We ran HSE12s on GaNi2Sc (space group Cmcm) and found that its computed band gap is 0.00 eV.
When AlCu2Pt (space group P4/mmm) is calculated with LDA, the computed band gap is 0.00 eV.
We ran PBEsol on Be3Hg2Se3Te2 (space group Cm) and found that its computed band gap is 0.47 eV.
When Ga5Sb2AsTe3 (space group Pmm2) (on the lattice of Ga5Sb2AsSe3) is calculated with HISS, the computed band gap is 0.76 eV.
We ran r2SCAN on SrPd5Ge2 (space group Immm) (at 9 GPa) and found that its computed band gap is 0.00 eV.
We ran MS0 on Cs2RbKCd4P4 (space group C2/m) and found that its computed band gap is 0.68 eV.
When BaSiP2O8 (space group C2/m) is calculated with mTASK, the computed band gap is 9.02 eV.
We ran N12-SX on Cd4Zn4Se7Te (space group Pmm2) (+1.5% shear strain between [001] and [100]) and found that its computed band gap is 1.63 eV.
When TiSnS2Se2 (space group Cm) (-2.4% uniaxial strain along [010], other dimensions held) is calculated with HISS, the computed band gap is 0.00 eV.
When C4F6 (space group R-3m) is calculated with DD-PBE0, the computed band gap is 11.01 eV.
When Mo2Ru2Si3Ge (space group P4mm) is calculated with HSE06, the computed band gap is 0.00 eV.
When Ge4SeTe3 (space group Cm) is calculated with B1WC, the computed band gap is 0.84 eV.
When RuLaNa2O6 (space group Fm-3m) is calculated with PBEsol+DMFT, the computed band gap is 0.00 eV.
When Zn5Pb2S7 (space group R3m) is calculated with HSE06, the computed band gap is 0.78 eV.
When LiBr (space group P63mc) (pressurized to 3 GPa) is calculated with PBEsol, the computed band gap is 5.09 eV. Experiment gives LiBr (Fm-3m) at ambient pressure a band gap of 7.6 eV.
We ran HSE06 on chalcopyrite GaCuS2 (space group I-42d) and found that its computed band gap is 2.20 eV. When it is measured, the band gap is 2.54 eV (chalcopyrite, single crystal, 10 K, A-exciton series limit, E parallel c, exciton reflectivity spectra).